Calculated properties

* 4H-SiC [P63mc], at 12 GPa, started as P63mc (form 1): PBEsol volume 9.8 Å³/atom [measured: SiC (24-layer polytype, R3m) at ambient pressure: volume 10.37 Å³/atom (diffraction)]
* MnFeCoSi [No. 216]: MACE-MPA-0 (machine-learned potential) volume 11.0 Å³/atom
* ThGa2C [No. 166]: MACE-MPA-0 (machine-learned potential) volume 18.9 Å³/atom
* ScVGaAs [No. 31], at 4 GPa: PET-MAD-S 1.6 (machine-learned potential) volume 15.9 Å³/atom